Simulation summary

When Pt$_{2}$Co (Immm) is calculated with r2SCAN+rVV10, the calculated VBM–CBM gap is 0.00 eV.
We ran hybrid DFT (HSE06) on In$_{6}$AsP$_{2}$Sb$_{3}$ (C2/m) and found that its calculated VBM–CBM gap is 0.00 eV.
We ran r2SCAN+rVV10+SOC on Cd$_{7}$STe$_{6}$ (R$\bar{3}$m) and found that its calculated VBM–CBM gap is 0.00 eV.
When NiAs-type MgTe (P6$_{3}$/mmc) is calculated with GW (G0W0@HSE06), the calculated VBM–CBM gap is 1.92 eV. In experiments on MgTe (F-43m), the band gap is 3.6 eV.